Computed values

crystal; symmetry; case; method; remark; result; measured
orthorhombic GaO; Imm2; -; HSE06; -; "theoretical least direct gap 2.84 eV; theoretical band gap with spin-orbit coupling 2.82 eV"; -
triclinic BaDyFe4O7; P1; -; r²SCAN+U; -; volume 13.9 Å³ per atom; -
rhombohedral Cu3VTe3Se; R3m; Ni on the Cu site; r²SCAN, against HSE06's band edges; -; "defect's deepest level, from the nearer band edge 0.51 eV; defect's acceptor level, above the valence-band top 0.51 eV; defect's classical barrier to capture 1.10 eV; peak energy of the acceptor's emission 0.52 eV"; -
Cu2SiSe3; Cc; -; r2SCAN; -; electronic permittivity by r2SCAN 10.18; -
Bi7CoAl8(BO3)16; C2; (001) surface; r2SCAN; -; surface energy 0.84 J/m²; -
tetragonal Ni4Pt5 (001) surface; I4/mmm; -; r²SCAN+rVV10; -; surface energy 2.20 J/m²; -
orthorhombic DyMnSi; Pnma; -; r2SCAN; -; bulk modulus 86 GPa; -
inverse perovskite Sc3AlC (100) surface; -; -; r²SCAN+rVV10; -; surface energy 1.72 J/m²; -
melilite-type La2Be2GeO7 (301) surface; -; -; r2SCAN; -; surface energy 1.23 J/m²; -
rhombohedral LiSnTe2; R-3m; -; r²SCAN+rVV10; -; volume 27.1 Å³ per atom; -
YInTe3; R3m; -; r2SCAN; -; "density 5.34 g/cm³; energy above competing phases 19 meV/atom; cohesive energy 3.72 eV/atom"; -
monoclinic RaBa5Ta36O96; C2; -; r2SCAN; -; theoretical band gap 2.79 eV; -
Pd5SnSi; P4/mmm; (112) surface; r2SCAN; on (112), nearest to Pd; "barrier to splitting adsorbed H2S in r2SCAN 0.12 eV; transition-state energy for splitting H2S in r2SCAN -0.77 eV; energy of H2S's fragments side by side in r2SCAN -1.29 eV"; -
tetragonal PuPd8 (301) surface; I4/mmm; -; r2SCAN; -; work function 4.56 eV; -
cubic ordered AlSb0.125As0.875 (110) surface; F-43m; -; band alignment in G0W0 (on r²SCAN's bands); -; "ionisation energy by G0W0 at the most stable face 6.14 eV; electron affinity by G0W0 4.15 eV"; -
tetragonal PdSn2; I41/acd; -; LDA; -; energy of formation -0.43 eV per atom; formation enthalpy -150 kJ/mol, or -0.518 eV per atom (at 300 K, by direct drop calorimetry)
aragonite-type BaCO3; -; -; r²SCAN+U ΔSCF, scaled to measurement; -; estimated energy of Ce³⁺'s lowest 4f-5d absorption 3.70 eV; -
CaHg3Te4; P-43m; -; r²SCAN+rVV10; -; net moment 0.00 μB per atom; -
tetragonal PbZn15Be16Se32; I-4; -; B3LYP; -; theoretical band gap 2.67 eV; -
GaAlS3; Cc; gap: HSE06, wavelength: 589, thickness: 500; r²SCAN with independent particles and HSE06's gap; -; "spread of the onset of absorption between polarisations 0.44 eV; absorption coefficient at 589 nm 0.00 per μm; limiting solar efficiency of a film 500 nm thick 1.5 %; electronic permittivity by independent particles 4.98; Abbe number 19.3"; -
HgIn4Te3; P2/c; -; r²SCAN+rVV10; -; bulk modulus 40 GPa; -
monoclinic SrMg3Ga2 (20-1) surface; C2/m; -; r2SCAN; -; surface energy 0.75 J/m²; -
hexagonal LaAl5; P6/mmm; no spin; r2SCAN; -; volume 20.0 Å³ per atom; -
trigonal Zn17VW18N36; P-3m1; -; r2SCAN; -; volume 9.8 Å³ per atom; -